Calculated properties

HSE06 predicts that Sr3Te4Zn (space group P-42_1c, no. 114) has an average volume per atom of 33.2 A^3/atom.
optB86b-vdW gives BiNO4 (space group P2_1/m, no. 11) an average volume per atom of 15.8 A^3/atom.
r2SCAN predicts that spinel Na2O4W has an average volume per atom of 13.4 A^3/atom. Experiment gives it a volume of 13.59 Å³/atom (298 K, diffraction).
r2SCAN predicts that Na2CaOsN4 (space group I-42m) has an average volume per atom of 16.4 A^3/atom.
r2SCAN predicts that Au2N2Ti3 (space group R-3m, no. 166) has an average volume per atom of 12.9 A^3/atom.
r2SCAN+D4 predicts that Nd2(C2H10N2)(SO4)4 (space group P-1, no. 2) has an average volume per atom of 10.3 A^3/atom. Experimentally, it has a volume of 10.55 Å³/atom (293 K, diffraction).
r2SCAN+rVV10 predicts that SnSe2 (space group Pca21) has an average volume per atom of 30.5 A^3/atom. In the lab, SnSe2 (P-3m1) shows a volume of 25.64 Å³/atom (diffraction).
r2SCAN predicts that LiLaPd6B (space group P42/mmc) has an average volume per atom of 15.7 A^3/atom.
r2SCAN predicts that As2BaSn (space group C2/c, no. 15) has an average volume per atom of 31.9 A^3/atom.
r2SCAN+rVV10 gives B3Bi2Br3 (space group P1, no. 1) (spin polarisation off) an average volume per atom of 27.5 A^3/atom.
r2SCAN+rVV10 predicts that AgBaC8 (space group P6mm, no. 183) has an average volume per atom of 15.3 A^3/atom.
r2SCAN gives Sr2ZrGeO6 (space group Ima2) an average volume per atom of 13.1 A^3/atom.
r2SCAN+rVV10 predicts that Ga2Se5 (space group C2, no. 5) has an average volume per atom of 25.2 A^3/atom.
r2SCAN gives NY (space group Cmmm, no. 65) an average volume per atom of 16.2 A^3/atom. In experiments on NY (Fm-3m), the volume is 14.50 Å³/atom (diffraction).
r2SCAN+rVV10 gives BaCdSiTe4 (space group Ama2, no. 40) an average volume per atom of 35.9 A^3/atom.
r2SCAN+rVV10 gives zircon-type O4VY an average volume per atom of 13.2 A^3/atom. Measurements on O4VY (I41/amd) find a volume of 13.28 Å³/atom (diffraction).
r2SCAN predicts that Co2InSc2 (space group P4/mbm, no. 127) has an average volume per atom of 17.4 A^3/atom.
r2SCAN predicts that Cu2Fe2Si (space group Cmcm, no. 63) has an average volume per atom of 11.5 A^3/atom.
r2SCAN predicts that As4Au2La3Tb (space group R-3m, no. 166) has an average volume per atom of 25.3 A^3/atom.
r2SCAN gives BiCu3Te4 (space group P-43m, no. 215) an average volume per atom of 28.6 A^3/atom.
r2SCAN predicts that BC16Ga15V48 (space group Fmm2, no. 42) has an average volume per atom of 11.9 A^3/atom.
r2SCAN+U gives O6Si2V (space group P-1, no. 2) an average volume per atom of 12.4 A^3/atom.
r2SCAN predicts that Fe4Pt5 (space group I4/mmm, no. 139) has an average volume per atom of 14.2 A^3/atom.
PBEsol gives Hf2Os10Sc5Ta3 (space group I4/mmm, no. 139) an average volume per atom of 16.0 A^3/atom.
r2SCAN predicts that As4Hf2O13 (space group P2_1, no. 4) has an average volume per atom of 15.9 A^3/atom.
r2SCAN gives BiSiAsO5 (space group R3) an average volume per atom of 22.3 A^3/atom.
r2SCAN+rVV10 predicts that CaIn8Sc7Te16 (space group C2/m, no. 12) has an average volume per atom of 30.2 A^3/atom.
r2SCAN+U gives FeGe2O7Pr (space group P2_1/c, no. 14) an average volume per atom of 12.8 A^3/atom.
optB86b-vdW predicts that Si2Se3 (space group R-3) has an average volume per atom of 26.2 A^3/atom.
r2SCAN+rVV10 gives stannite Cu2CdSnS4 (space group I-42m) an average volume per atom of 20.9 A^3/atom.
r2SCAN+U gives La10O21Zn6 (space group Fmm2, no. 42) an average volume per atom of 14.0 A^3/atom.
r2SCAN predicts that Ga3Li2Pt2Si (space group P-4m2, no. 115) has an average volume per atom of 13.9 A^3/atom.